First-principles data

With r2SCAN, we obtain for alpha-MnS (Fm-3m) an incompressibility of 84 GPa. As measured, it has a bulk modulus of 74 GPa (powder, X-ray diffraction in a diamond anvil cell).
Calculations on AlHfMo3O8 (No. 186) with r2SCAN+U yield an incompressibility of 165 GPa.
Calculations on Tl3InSe3 (P-1) with r2SCAN+rVV10 yield an incompressibility of 25 GPa.
With r2SCAN, we obtain for ordered Sr0.5Ca0.5O (No. 166) an incompressibility of 104 GPa.